DFT results

HSE06 hybrid DFT run on m-lanthanum niobate finished: computed band-gap energy = 5.4 eV; vs expt.: band gap = 4.35 eV (monoclinic fergusonite, powder, UV-vis diffuse reflectance)
HSE06 hybrid DFT run on Li2BeO2 (space group Fdd2) finished: computed band-gap energy = 8.3 eV
r2SCAN meta-GGA run on KSnAs (space group P6_3mc) finished: computed band-gap energy = 0.7 eV; vs expt.: band gap = 0.65 eV (powder, diffuse reflectance)
HSE06 hybrid DFT run on KSiBO4 (space group C2) finished: computed band-gap energy = 6.7 eV
r2SCAN+D4 run on Mo3S4Br4 (space group R3m) finished: computed band-gap energy = 1.6 eV
r2SCAN meta-GGA run on TaCoOs (space group P6_3/mmc) finished: computed band-gap energy = 0.0 eV
r2SCANh run on 4H-silicon carbide finished: computed band-gap energy = 3.2 eV; vs expt.: band gap = 3.27 eV (4H, 298 K)
HSE06 hybrid DFT run on TlAu4I5 (space group Cmm2) finished: computed band-gap energy = 1.7 eV
HSE06 hybrid DFT run on AlTaO4 (space group F-43m) finished: computed band-gap energy = 6.4 eV
HSE06 hybrid DFT run on hypochlorous acid (HClO) (space group P2_12_12_1) finished: computed band-gap energy = 4.4 eV
r2SCAN meta-GGA run on Hf2Ni (space group I4/mcm) finished: computed band-gap energy = 0.0 eV; vs expt.: band gap = 0 eV (C16, a metal, no gap)
DD-r2SCANH with spin-orbit coupling run on ordered Cs0.5Rb0.5Cl (space group P4/mmm) finished: computed band-gap energy = 8.6 eV